| Crystal | Symmetry | System | Theory | Atomic volume [Å3/atom] | experiment |
|---|---|---|---|---|---|
| BaSrGa4O8 | P-31m | - | rMS-RPBEl | 15.1 | - |
| SnGe2SiS8 | P-4 | - | PBEsol | 24.1 | - |
| ordered CdSe₀.₇₅Te₀.₂₅ | P3m1 | - | PBEsol | 29.6 | - |
| Mg₂GeO₄ | Imma | pressure: 16 GPa | MACE-MPA-0 (machine-learned potential) | 9.7 | Mg2GeO4 (Fd-3m) at ambient pressure: volume 10.01 Å³/atom (diffraction) |
| Ti₃O | R-3c | - | HSE06 | 13.4 | Ti3O (P-31c): volume 13.72 Å³/atom (diffraction) |
| Al₂Pt₂CaMg | P-3m1 | - | r²SCAN+rVV10 | 18.8 | - |
| Er3InO | Pm-3m | - | r²SCAN | 21.5 | - |
| Ag₅Si | P-62m | - | HSE06 | 17.1 | - |